First-principles data

HfSiC2 in P63mc, No. 186 was studied in optB86b-vdW, where its directionally averaged hole effective mass (harmonic mean) equals 1.295 m0. Within PBE+D3(BJ), chalcopyrite CuInSe2 in I-42d, No. 122 (uniaxially strained by -2% along [001]) is found to have a strain-induced change in total energy of 0.886 meV/atom and a uniaxial stress σ (positive in tension) of -0.639 GPa. MnBr2 in C2/m, No. 12 (pressurized to 3 GPa) was studied in DFT (r2SCAN), where its calculated energy gap equals 2.5 eV. In experiments on MnBr2 (P-3m1), the band gap is 5.1 eV (film, 2 layers, 1.7 K, scanning tunnelling spectroscopy). Within DFT-PBEsol, ordered Y3Sc0.5In0.5N4 in R-3m, No. 166 (-2% (10-10) biaxial strain) is found to have a V/N of 13 Å³/atom. Within DFT (r2SCAN), Mn2CoNiGe2 in P-6m2, No. 187 is found to have a near-Fermi-level density of states (DOS, window half-width ≈ 0.2 eV) of 0.523 states/eV per atom, a spin polarisation of the electronic states near the Fermi level of -30.53 % and a largest single-site spin moment (m_max) of 3.440 μ_B. Ni2In-type MnPtGa was studied in PET-OMat-S (machine-learned potential), where its ΔE_f equals -0.5 eV per atom. η-Cu2In in P63/mmc was studied in DFT-PBE, where its ΔE_f equals 0.1 eV per atom. Experiment gives it a formation enthalpy of -24 kJ/mol (η). Within DFT-PBE, Fe4AuC2P in I4/mcm, No. 140 is found to have an a-axis lattice constant of 5.316 Å and a c-axis length of 12.18 Å.